According to r2SCAN+U, Cs12Fe2Mo3O18 (space group Cm) has an atomic volume of 25.4 Å^3/atom.
At the r2SCAN+rVV10 level, KAgO2 (space group C2/m) shows a formation energy from the elements of -0.81 eV/atom.
According to r2SCAN, tetragonal MoTaN (space group P4/nmm) has an atomic volume of 12.3 Å^3/atom. Measurements on MoTaN (P4/nmm) find a volume of 12.34 Å³/atom (diffraction).
According to r2SCAN, monoclinic MgLaNaSb2 (space group P21/m) has a decomposition energy (negative if stable) of 48 meV atom⁻¹.
At the r2SCAN level, tetragonal Mn3CN (space group I4mm) shows an E_AFM − EFM at the same geometry of -186.3 meV per magnetic atom, a Δ(E_↑↓ − E_↑↑) per 1% increase in cell volume of -4.36 meV per magnetic atom, a relative volume excess of the ferromagnetic state over the antiparallel spin state of -2.69 % and a local moment size ratio mFM/m_AFM of 0.96.
According to r2SCAN+rVV10, monoclinic CsHSO4·H2O (space group P21) has a net magnetic moment μ of 0.00 μB/atom.
At the PBE level, triclinic TaMgLi3O5 (space group P-1) shows a calculated density of 5.25 g/cm^3, a decomposition energy (negative if stable) of 19 meV atom⁻¹ and a crystal binding energy relative to isolated atoms of 5.53 eV/atom.
At the r2SCAN+rVV10 level, monoclinic TaBr4 (space group C2/m) shows a calculated density of 5.81 g/cm^3, a decomposition energy (negative if stable) of 3 meV atom⁻¹ and a crystal binding energy relative to isolated atoms of 3.89 eV/atom. In the lab, TaBr4 (phase not stated) shows a density of 5.77 g/cm³.
According to PBE, tetragonal Ta4USi3 (space group I4/mcm) has a maximum local magnetic moment of 0.45 μB, a Js of 0.05 T, an unsigned degree of spin polarisation at EF of 35 % and a ferromagnetic stabilization energy relative to the lowest competing magnetic order of 2 meV per magnetic atom.
According to AFQMC on cohesion (with the RPA's size correction), anti-Ruddlesden–Popper Ca4As2O (space group I4/mmm) has an AFQMC cohesive energy of 4.14 eV/atom and a relative correlation contribution to the cohesive energy of 36 %.
According to r2SCAN, hexagonal CdAuBa (space group P63/mmc) has a net magnetic moment μ of 0.00 μB/atom.
According to r2SCAN+rVV10, Bi2AuO2I3 (space group P4/nmm) has an atomic volume of 25.7 Å^3/atom.
At the r2SCAN+U level, tetragonal CrBa3O5 (space group I4/mcm) shows a maximum local magnetic moment of 1.49 μB, a Js of 0.00 T and a ferromagnetic stabilization energy relative to the lowest competing magnetic order of -1 meV per magnetic atom.
According to r2SCAN, Ba3HgGa2Al3 (space group P-62m) has a formation energy from the elements of -0.42 eV/atom.
At the r2SCAN level, tetragonal FeO2H (space group I41md) shows a maximum local magnetic moment of 3.74 μB, a Js of 0.00 T and a ferromagnetic stabilization energy relative to the lowest competing magnetic order of -139 meV per magnetic atom. Measurements on FeO2H (α (goethite), Pnma) find an ordered moment of 4 μB (for Fe). Measurements on FeO2H (goethite, Pnma) find a saturation magnetisation of 0.0025 T (weak parasitic ferromagnetism, approximate).
According to r2SCAN+rVV10, triclinic Y4Rb3Sb3S12 (space group P-1) has a net magnetic moment μ of 0.00 μB/atom.